First-principles data

Within optB88-vdW, Co2B in I4/mcm, no. 140 is found to have a D(E) averaged from about 0.2 eV below to about 0.2 eV above EF of 1.051 states/eV per atom, a spin polarisation near the Fermi level of -50.30 % and a maximum local spin moment of 0.940 Bohr magnetons. When Co2B (I4/mcm) is measured, the ordered moment is 0.764 μB (for Co, saturation magnetization).
Rh2CuGe in Fm-3m, no. 225 was studied in rMS-RPBEl, where its D(E) averaged from about 0.2 eV below to about 0.2 eV above EF equals 0.378 states/eV per atom and its ⟨vF⟩ equals 5.333 10⁵ m/s.
Within r2SCAN+rVV10+SOC, Ag2Sc4BiAsSe4 in C222, no. 21 (remark: doubtful) is found to have an average electron effective mass of 1.06 m0.
La6As3PSe2 in C2, no. 5 was studied in optB88-vdW, where its D(E) averaged from about 0.4 eV below to about 0.4 eV above EF equals 0.377 states/eV per atom.
Within AM05, In2AlN3 in P3m1, no. 156 (-1% [0001] uniaxial strain) is found to have an energy relative to the unstrained structure of 1.200 meV/atom and an applied uniaxial stress (σ > 0 for tension) of -2.662 GPa.
Within r2SCAN, RbIn2ClBr2 in I4/mmm is found to have a wavenumber of the lowest-lying optical phonon at the Brillouin zone centre (negative if imaginary) of 10.50 cm⁻¹, a direction-averaged optical dielectric constant of 4.383 and a directionally averaged long-wavelength refractive index of 2.094.
Sc2AlN3 in Pmmm, no. 47 was studied in PBEsol, where its calculated band-gap energy equals 0.28 eV.
Within r2SCAN, LiTaIrAl in F-43m, no. 216 is found to have a lattice parameter along the a axis of 6.130 Å, a mass density of 11.74 g/cm³ and a mean nearest-neighbour distance of 2.654 Å.
In3GaN2As2 in Cm, no. 8 (biaxially strained by +1% in the (010) plane, cell otherwise fixed) was studied in PBEsol (remark: without LO-TO splitting), where its highest phonon wavenumber at q = 0 (without LO–TO splitting) equals 512 cm⁻¹.
Within HSE06, LuInSi2O7 in C2, no. 5 is found to have a calculated minimum vertical band gap of 5.418 eV.
Within PBE0, NiSe6Br2 in P-1 is found to have a calculated minimum vertical band gap of 2.503 eV.
Within PBEsol+SOC, FeCu4S4 in I-42m, no. 121 (+3% [001] uniaxial strain) is found to have a D(E) averaged from about 0.2 eV below to about 0.2 eV above EF of 0.355 states/eV per atom, a maximum local spin moment of 2.968 Bohr magnetons and a maximum magnitude of the site-projected orbital moment of 0.018 Bohr magnetons.
Ag2In2Se3Te in C2, no. 5 was studied in r2SCAN, where its average electron effective mass equals 0.06 m0.
AlB2-type BaGa2 was studied in PET-OMat-S (machine-learned potential), where its cell volume per atom equals 29.5 Å3/atom.
Within PET-OMAD-S (machine-learned potential), Ti2MoAu in Ama2, no. 40 is found to have a Hill-averaged shear modulus GH of 70.75 GPa, a Hill-averaged Young's modulus of 186.3 GPa, a ν_VRH of 0.316, a longitudinal sound velocity vl (polycrystalline) of 5.067 km/s, a polycrystalline transverse sound velocity of 2.626 km/s and a θD^el of 349.3 K.
SrIrRhSe6 in P312 was studied in LDA, where its formation energy from the elements equals -0.51 eV/atom.
Within MACE-MPA-0 (machine-learned potential), BaHfP2O8 in P-3m1, no. 164 is found to have a single-crystal elastic constant C11 of 120.9 GPa, a single-crystal elastic constant C12 of 108.2 GPa, a single-crystal elastic constant C13 of 27.69 GPa, a single-crystal elastic constant C33 of 67.97 GPa and a single-crystal elastic constant C44 of 1.90 GPa.
Ta3NbN2 in P3m1, no. 156 was studied in PBEsol, where its single-crystal elastic constant C33 equals 451.9 GPa, its single-crystal elastic constant C44 equals 124.6 GPa, its direction-averaged Drude plasma frequency equals 5.969 eV, its ħω_p,ab equals 5.709 eV, its c-axis Drude plasma frequency equals 6.459 eV and its orientation-averaged ρλ product equals 10.43 10⁻¹⁶ Ω m².
Within r2SCAN, RbZn4P2Bi in R-3m, no. 166 (cell parameters taken from RbCd4P2Bi) (remark: without LO-TO splitting) is found to have a highest phonon wavenumber at q = 0 (without LO–TO splitting) of 295 cm⁻¹.
RbAgZnS2 in C2/c, no. 15 was studied in BEEF-vdW, where its average electron effective mass equals 0.20 m0.
Cs2CdH4 in I4/mmm was studied in PET-MAD-S 1.6+D3(BJ) (machine-learned potential), where its cell volume per atom equals 19.5 Å3/atom.
Within SevenNet-0+D3(BJ) (machine-learned potential), InGaS2Se in Cmc2_1, no. 36 (-0.75% [010] uniaxial strain) is found to have a cell volume per atom of 23.1 Å3/atom.
Within PBEsol, Ba2AuCu in Fm-3m, no. 225 is found to have a D(E) averaged from about 0.2 eV below to about 0.2 eV above EF of 0.909 states/eV per atom, a Hill-averaged shear modulus GH of 14.81 GPa, a Hill-averaged Young's modulus of 38.78 GPa, a single-crystal elastic constant C11 of 53.95 GPa, a single-crystal elastic constant C12 of 23.78 GPa and a single-crystal elastic constant C44 of 14.64 GPa.
Within OFR2, Cu4Si in I4/m, no. 87 (+2.25% [001] uniaxial strain) is found to have a cell volume per atom of 11.6 Å3/atom.
Within HISS, Ti3C2Ta in P63/mmc (remark: without LO-TO splitting) is found to have a highest phonon wavenumber at q = 0 (without LO–TO splitting) of 715 cm⁻¹.
Within SevenNet-l3i5 (machine-learned potential), Na3TeO3F3 in R3, no. 146 is found to have a Hill-averaged shear modulus GH of 22.79 GPa, a Hill-averaged Young's modulus of 57.87 GPa, a single-crystal elastic constant C11 of 82.93 GPa, a single-crystal elastic constant C12 of 33.19 GPa, a single-crystal elastic constant C13 of 24.17 GPa and a single-crystal elastic constant C33 of 56.69 GPa.
MoSeTe in Pm, no. 6 was studied in rVV10 (remark: without LO-TO splitting), where its highest phonon wavenumber at q = 0 (without LO–TO splitting) equals 300 cm⁻¹.
Ag5Cu3 in P4/mmm, no. 123 was studied in PET-OMat-S (machine-learned potential), where its bulk modulus B0 equals 100 GPa.
Mg2Al2Te4Se in P-3m1, no. 164 (+1% [1-100] uniaxial strain) was studied in vdW-DF (remark: without LO-TO splitting), where its highest phonon wavenumber at q = 0 (without LO–TO splitting) equals 385 cm⁻¹.
Ti3Mo2Pt in P4/mmm (at 4 GPa) was studied in EAM (force field) (remark: without LO-TO splitting), where its highest phonon wavenumber at q = 0 (without LO–TO splitting) equals 258 cm⁻¹.
Within r2SCAN, Sr2Y2AgAuSe6 in Amm2, no. 38 is found to have an average electron effective mass of 0.83 m0.
Fe2Ta2Te5Se in Pm was studied in r2SCAN (remark: doubtful: it includes the strain energy of another functional's geometry), where its formation energy from the elements equals -0.35 eV/atom.